DFT results

DFT (PBE) predicts that V(N)⁰ (site 3 of 4) in Ge₂SiN₄ [Cc] (calculated in a cell of 28 atoms) has a total spin moment per cell of 0.993 Bohr magnetons and a maximum site-projected spin moment of 0.147 Bohr magnetons.

DFT (PBEsol) gives PdRuSi₂(001) surface [P2₁] (thickness t = 4.7 Å) an electron affinity of 4.8 eV.

DFT (PBEsol) predicts that a sheet of Zr3HfSe8 has a valence band maximum below the vacuum level of 5.8 eV.

DFT (PBE) predicts that V(O)⁰ in BiBa₂SbO₄Cl₂ [Amm2] (calculated in a cell of 30 atoms) has a max. displacement of host atoms of 0.196 Å.

DFT (PBEsol) predicts that the (001) surface of NiWO4 [P2/c] (4.9 Å film) has an electron affinity of 6.0 eV.

DFT (PBE) gives lonsdaleite-type tin(0001) surface (H-terminated 11.6 Å slab) a density of states N(E) averaged over approximately E_F ± 0.2 eV of 0.028 states/eV per atom and a surface formation energy with respect to the bulk and H₂ molecules of 0.357 J/m^2.

revPBE predicts that aluminum niobate(010) surface [Pbcn] (thickness t = 16.9 Å) has an electron affinity of 3.9 eV.

HSE06@PBE predicts that zinc metastannate(001) surface [C2/m] (thickness t = 17.6 Å) has a computed lowest direct bandgap of 2.995 eV. Experiment gives bulk ZnSnO3 (R-3) a band gap of 3.7 eV (powder, optical absorption).

PBEsol+D3 predicts that a sheet of BiCdO₂Cl has an electron affinity of 3.7 eV.

DFT (PBE) gives HfSc₂SrGe₂(100) surface [I4mm] (thickness t = 8.5 Å) a work function Φ of 2.6 eV.

PET-OMat-S (machine-learned potential) gives the (010) surface of MnFe2 [Cmmm] (4.0 Å film) a surface formation energy of 2.4 J/m^2.

WC predicts that Ga(Fe) in NiPdPtFe [Pmmm] (doped with 25% gallium) has a density of states N(E) averaged over approximately E_F ± 0.4 eV of 0.843 states/eV per atom, a spin polarization near the Fermi level of -41.25 %, a total spin moment per cell of 14.28 Bohr magnetons and a maximum site-projected spin moment of 3.053 Bohr magnetons.